Computed values

Cu2WS4 (space group P-42m); r2SCAN+D3(BJ); calculated direct band gap 1.899 eV
MgO, (110) slab, 8.9 Å film; HSE06@PBE; calculated direct band gap 3.673 eV; vs lab value: bulk MgO (magnesia, Fm-3m): band gap = 7.8 eV
CdSe, (110) film, about 13 Å thick; DFT-PBE; calculated direct band gap 1.111 eV
bulk Janus 3R-MoSSe, sheet, 1 layer; WC; calculated direct band gap 1.579 eV
Cd3HgZnTe5 (space group Cm), (010) surface, 6.8 Å film; PBE0@PBE; calculated direct band gap 2.793 eV
InSb, (110) film, about 9 Å thick, with As for the outermost Sb; PBE+D2; calculated direct band gap 0.564 eV
KO$_3$Br (space group R3m); hybrid DFT (HSE06); calculated direct band gap 5.186 eV
InCdScO$_4$ (space group R3m), (11-20) slab, 8.7 Å film; DFT (LDA); calculated direct band gap 1.338 eV
SnCd$_2$O$_4$, (010) film, about 10 Å thick; HSE06@PBE; calculated direct band gap 2.020 eV
ScNbN2Br2 (space group Pmm2), sheet, 2 layers; LAK; calculated direct band gap 0.324 eV
GeSb$_2$Se$_4$ (space group R3m); hybrid DFT (HSE06) (remark: doubtful: the step to a band edge, which was taken from another method's bands, may not hold here); calculated direct band gap 0.350 eV
WZ InP, (11-20) slab, 4.1 Å film; HSE06@PBE; calculated direct band gap 2.703 eV; vs lab value: InP (P63mc): band gap = 1.42 eV (nanostructure, 300 K, photoluminescence)
AgBaAs (space group P6$_3$/mmc), (11-20) slab, 9.0 Å film; PBE0@PBE; calculated direct band gap 1.568 eV
AlGaInP$_3$ (space group C222$_1$), (110) slab, 10.6 Å film; HSE06@PBE; calculated direct band gap 1.665 eV
TiHfO$_4$ (space group P2$_1$/m); hybrid DFT (HSE06); calculated direct band gap 5.115 eV
Zr$_2$Hf$_3$S$_{10}$ (space group C2/m), sheet, 1 layer; DFT (LDA); calculated direct band gap 1.090 eV
HfSiO$_4$ (space group Cmmm), (010) slab, 16.4 Å film; DFT-PBEsol; calculated direct band gap 1.513 eV
ZnSn$_7$O$_8$ (space group Cm), sheet, 1 layer; HSE06@PBE; calculated direct band gap 3.552 eV
wolframite InTaO4 (space group P2/c), (010) surface, 11.6 Å film; DFT-PBEsol; calculated direct band gap 3.155 eV
ZrO$_2$ (space group P4$_2$/nmc), (101) slab, 8.8 Å film; hybrid DFT (HSE06); calculated direct band gap 5.439 eV; vs lab value: ZrO2 (tetragonal, P42/nmc): smallest direct gap = 5.87 eV (film, nanostructure, 5 nm layers in Al2O3 nanolaminate, Al2O3 absorption subtracted, optical transmission and reflection)
diamond cubic Si (space group Fd-3m), (111) surface, 15.8 Å film, hydrogen-capped; hybrid DFT (HSE06); calculated direct band gap 2.329 eV; vs lab value: bulk Si (Fd-3m): smallest direct gap = 3.4 eV (298 K, at Γ)
Mg2ZnO3 (space group C2/m), (010) surface, 13.6 Å film; HSE06@PBE; calculated direct band gap 3.220 eV
CaSrSbI (space group P4/mmm), (110) slab, 6.6 Å film; HSE06+D4; calculated direct band gap 1.460 eV
rutile SnO$_2$, (100) slab, 11.9 Å film; PW91; calculated direct band gap 1.500 eV; vs lab value: bulk SnO2 (P42/mnm): band gap = 3.3 eV (powder, diffuse-reflectance absorption edge)
orthorhombic ZnAs, (001) slab, 11.5 Å film; HSE06@PBE; calculated direct band gap 1.272 eV
ZnMgSe$_2$ (space group R3m), (11-20) slab, 6.1 Å film; DFT (LDA); calculated direct band gap 2.216 eV
BiPO4 (space group Cmcm), (001) surface, 10.8 Å film; DFT (r2SCAN); calculated direct band gap 4.437 eV
GaBAsSb (space group R3m), (11-20) slab, 7.7 Å film; HSE06@PBE; calculated direct band gap 1.575 eV
beta-InSe, sheet, 3 layers; PBE0@PBE; calculated direct band gap 2.010 eV; vs lab value: bulk InSe (P63/mmc): band gap = 1.34 eV (12 K, photoluminescence)
Sb2Ge3O9 (space group P63/m), sheet, 1 layer; r2SCAN+D3(BJ); calculated direct band gap 4.715 eV
AlScYN$_3$ (space group P3m1), (11-20) slab, 6.4 Å film; hybrid DFT (HSE06); calculated direct band gap 2.235 eV
rock-salt AgCl (space group Fm-3m), (110) slab, 9.6 Å film; HSE06@PBE; calculated direct band gap 2.496 eV; vs lab value: bulk AgCl (Fm-3m): smallest direct gap = 5.1 eV (roughly, at an unstated temperature, from the absorption edge)